First-principles data

compound & symmetry & system & functional & remark & result & expt. \\
\hline
mercury tin nitride HgSnN$_{2}$ & #122 & - & MACE-MPA-0 (machine-learned potential) & without LO-TO splitting & highest optical phonon frequency at Γ 600 cm-1 & - \\
MnFe3Si4 & R3 & - & PBEsol & - & heat of formation -0.62 eV atom⁻¹ & - \\
CuW8 & I4/mmm & - & MACE-MPA-0 (machine-learned potential) & without LO-TO splitting & highest optical phonon frequency at Γ 166 cm-1 & - \\
barium lead sulfide Ba$_{2}$PbS$_{3}$ & #164 & P3m1 chemical order, 33% hetero-pairs & PET-OMat-S (machine-learned potential) & - & volume 31.4 Å³/atom & - \\
lead beryllium sulfide Pb$_{3}$BeS$_{4}$ & #123 & - & HSE06 & doubtful: it includes the strain energy of another functional's geometry & heat of formation -0.39 eV atom⁻¹ & - \\
cadmium mercury zinc selenide Cd$_{2}$Hg$_{2}$ZnSe$_{5}$ & #119 & - & PET-OMAD-S (machine-learned potential) & - & heat of formation -0.43 eV atom⁻¹ & - \\
CMoNTi & #160 & - & HSE06 & - & electronic density of states near the Fermi level (within about 0.2 eV) 0.282 states/eV per atom; average Fermi velocity 6.987 10⁵ m/s & - \\
BiNa$_{2}$S$_{2}$ScSe$_{2}$ & #10 & biaxial ε$_{∥}$ = +1%, (001) plane & v2-sregTM & - & calculated lowest direct band-gap energy E$_{dir}$ 2.019 eV & - \\
GaAl4As2Sb3 & I-4m2 & - & AK13 & - & hole effective mass (harmonic mean over directions) 0.265 m₀ & - \\
Ag8Bi2Sb & C2/m & - & MACE-MPA-0 (machine-learned potential) & without LO-TO splitting & highest optical phonon frequency at Γ 146 cm-1 & - \\
TaNbRu$_{2}$Ir$_{4}$ intermetallic & #25 & - & r2SCAN & - & electronic density of states near the Fermi level (within about 0.2 eV) 0.645 states/eV per atom & - \\
ZrTiO4 & P21 & +2.25% shear strain between [010] and [001] & PBEsol & - & calculated band gap E$_{g}$ 2.68 eV & unstrained ZrTiO4 (alloy, Pbcn): band gap 3.65 eV (diffuse reflectance at room temperature) \\
C$_{10}$H$_{10}$Br$_{4}$N$_{2}$Pt & #12 & - & rVV10 & - & volume 12.7 Å³/atom & - \\
BaRhPO6 & P-31c & - & MACE-MPA-0 (machine-learned potential) & - & heat of formation -1.89 eV atom⁻¹ & - \\
LaNbO4 & I41/amd & - & PBEsol & - & calculated lowest direct band-gap energy E$_{dir}$ 4.275 eV & LaNbO4 (monoclinic fergusonite, C2/c): band gap 4.35 eV (powder, UV-vis diffuse reflectance) \\
FeCo$_{4}$Pd intermetallic & #156 & - & PET-OMat-S (machine-learned potential) & - & C44 66.05 GPa; Voigt-Reuss-Hill Poisson ratio ν$_{VRH}$ 0.255; polycrystalline P-wave velocity 5.087 km s⁻¹; transverse elastic wave velocity in the polycrystal 2.916 km s⁻¹; θ$_{D}$^el 424.8 K & - \\